formula  symmetry  case  method  remark  result  lab value
ordered Si$_{0.5}$Ge$_{0.5}$  No. 51  -0.8% uniaxial strain along [001]  PBE  without LO-TO splitting  maximum zone-center phonon frequency (no LO-TO splitting) 468 cm^-1  Si0.5Ge0.5 (diamond-type random alloy, Fd-3m): highest zone-centre phonon = 490 cm⁻¹ (film, 300 K, Raman scattering)
ScTaO$_{4}$ (scandium tantalate)  No. 14  -3.6% biaxial strain in the (001) plane  optB88-vdW  doubtful  CBM effective mass 1.73 m₀  -
Mn$_{2}$HgSeTe$_{2}$  No. 156  on the lattice of Zn2HgSeTe2  PBEsol  -  density of states within about 0.2 eV of the Fermi energy 0.371 states/eV per atom; spin polarisation near the Fermi level -44.45 %; maximum local spin moment 4.272 μ_B  -
ordered ZnS$_{0.5}$Se$_{0.5}$  No. 115  +2% biaxial strain in the (001) plane, other dimensions held  Stillinger-Weber (force field)  -  strain-induced change in total energy 9.115 meV per atom; mean in-plane stress (negative in compression) 3.289 GPa  -
ordered Sr$_{0.5}$Ca$_{0.5}$CuO$_{2}$  No. 123  +0.5% biaxial strain in the (001) plane  PBEsol  -  density of states within about 0.2 eV of the Fermi energy 0.180 states/eV per atom; strain-induced change in total energy 0.616 meV per atom  -
Li$_{2}$PbGeS$_{4}$  No. 82  -  HSE06@PBE  -  calculated energy gap 2.0 eV  Li2PbGeS4 (I-42m): band gap = 2.41 eV
CuCoNi$_{2}$  No. 216  -  PET-OMat-S (machine-learned potential)  -  lowest ω$_{opt}$(Γ) (< 0 if imaginary) 189.8 cm^-1  -
MnRh$_{6}$Co  No. 187  -  MACE-MPA-0 (machine-learned potential)  -  bulk elastic modulus 214 GPa  -